DFT results

With DFT-HSE06, we obtain for C16H12MnN8 in #15 a calculated band gap of 3.82 eV.
With r²SCAN+U shifted to the HSE06 gap, we obtain for SnMnZnO4 in #91 an ordinary refractive index at 589 nm of 2.03 and a RI at 589 nm (along c) of 2.04.
Calculations on PdRh2Zr3 in #65 with DFT-r2SCAN yield a CIELAB lightness L* of 73, an a* value of 9, a CIELAB b* of 14 and a C* of 17.
Calculations on MnCr3B4 in #25 with DFT-r2SCAN yield an elastic stiffness constant C11 of 554 GPa, an elastic stiffness constant C12 of 143 GPa, an elastic stiffness constant C13 of 122 GPa, an elastic stiffness constant C22 of 493 GPa, an elastic stiffness constant C23 of 139 GPa and an elastic stiffness constant C33 of 581 GPa.
With DFT-r2SCAN, we obtain for Mg8In3 in P-1 an In 5s electron count per atom (filled states) of 1.6, a centre of gravity of the occupied In 5s states with respect to the Fermi energy of -6.01 eV, an In 5p electron count per atom (filled states) of 3.9 and a centre of gravity of the occupied In 5p states with respect to the Fermi energy of -2.53 eV.
With DFT-r2SCAN, we obtain for Pt11W3 in #38 a Re ε_r at 633 nm wavelength of 7.9 and an Im(ε) at 633 nm of 38.
With DFT-r2SCAN, we obtain for ZrRh6Ge3P in P-6m2 an imaginary dielectric function ε_2 (interband only) at 0.5 eV of 24, an imaginary dielectric function ε_2 (interband only) at 0.75 eV of 24, an imaginary dielectric function ε_2 (interband only) at 1 eV of 20, an imaginary dielectric function ε_2 (interband only) at 1.25 eV of 26, an imaginary dielectric function ε_2 (interband only) at 1.5 eV of 27 and an imaginary dielectric function ε_2 (interband only) at 2 eV of 22.
Calculations on SnScLa2 in #123 with DFT-r2SCAN yield an unscreened free-carrier plasma energy ħω_p of 2.89 eV, a smallest principal value of unscreened ħω_p of 2.32 eV, a lowest volume plasmon energy E_p of 12.31 eV, a localized surface plasmon resonance quality factor −ε_1/ε_2 at 633 nm of 0.21, a percentage of solar radiation absorbed by an opaque slab of 42 % and a visible light transmission (VLT) through a 10 nm film of 28 %.
Calculations on Cu3IrLa2 in #69 with DFT-r2SCAN yield a La 5d electron count per atom (filled states) of 2.2, a centre of gravity of the occupied La 5d states with respect to the Fermi energy of -2.61 eV, a La 4f electron count per atom (filled states) of 0.2, a centre of gravity of the occupied La 4f states with respect to the Fermi energy of -2.10 eV, an Ir 5d electron count per atom (filled states) of 8.2 and a centre of gravity of the occupied Ir 5d states with respect to the Fermi energy of -2.39 eV.
With r²SCAN+U, we obtain for Cr2NiSrO8 in #148 an absolute value of the nuclear quadrupole coupling constant of nickel of 0.270 MHz, a maximum nickel nuclear quadrupole resonance (NQR) frequency of 0.135 MHz, a principal component of the electric field gradient at the chromium site of 2.67 ×10²¹ V/m², an asymmetry parameter of the electric field gradient at Cr of 0.00, an absolute value of the nuclear quadrupole coupling constant of chromium of 9.69 MHz and a maximum chromium nuclear quadrupole resonance (NQR) frequency of 4.85 MHz.
With DFT-r2SCAN, we obtain for MgTiPt2 in P4/mmm (remark: metallic, and in good metals electrons carry most of the heat) a Pugh's ratio B/G of 1.91, a longitudinal speed of sound of 4.70 km/s, a v_t of 2.61 km/s, a mean sound velocity v_m of 2.91 km/s, a θ_Debye of 348 K and a minimum lattice thermal conductivity κ_min of 0.89 W/m-K.
Calculations on the Mössbauer signal from 193Ir nuclei in Ga3Ir2Hf3 in #189 with DFT-r2SCAN yield an Ir IS vs. Ir metal of 1.78 mm/s.
With DFT-r2SCAN, we obtain for Ga3Ru4B2 in #123 a CIELAB lightness L* of 72, an a* value of 3, a CIELAB b* of -1 and a C* of 3.
Calculations on beta-tetrabromogermane with r²SCAN+rVV10 yield a volume per atom of 33.4 Å³ per atom. In the lab, it shows a volume of 34.68 Å³/atom (93 K, diffraction).
With r²SCAN+rVV10, we obtain for TiPaLiSe4 in #74 a calculated band gap of 0.00 eV.
With r²SCAN+rVV10, we obtain for C6H8Li2O10S2 in #2 an effective mass of electrons of 27.00 m_e.
Calculations on In4ZnRh5 in #123 with DFT-r2SCAN yield a K_0 of 177 GPa.
With r²SCAN+rVV10, we obtain for VAgK2Se4 in #70 an effective mass of electrons of 4.30 m_e.
Calculations on Ga6Pd7Zr4 in #229 with DFT-r2SCAN yield a Re ε_r at 633 nm wavelength of 3.7 and an Im(ε) at 633 nm of 16.
Calculations on MnHf3N in #63 with DFT-r2SCAN yield a volume per atom of 16.4 Å³ per atom.
Calculations on Rb4TeSe in P4/mmm with r²SCAN+rVV10 yield a density-of-states mass of conduction electrons of 0.33 m_e, an effective density of states for electrons at T = 300 K of 4.7e+18 cm^-3, a gap to the next-higher conduction band of 0.87 eV, an effective hole mass of 7.4 m_e, a hole density-of-states effective mass of 11 m_e and a VB effective density of states at 300 K of 9e+20 cm^-3.
Calculations on GaBaF6 in #166 with DFT-r2SCAN yield a CIELAB lightness L* of 13, an a* value of 1, a CIELAB b* of -7 and a C* of 7.
Calculations on Rb2P3 in #70 with r²SCAN+rVV10 yield a splitting of the top two valence bands of 0.00 eV.
Calculations on hexagonal Mn3Ge in #194 with DFT-r2SCAN yield a volume per atom of 13.7 Å³ per atom.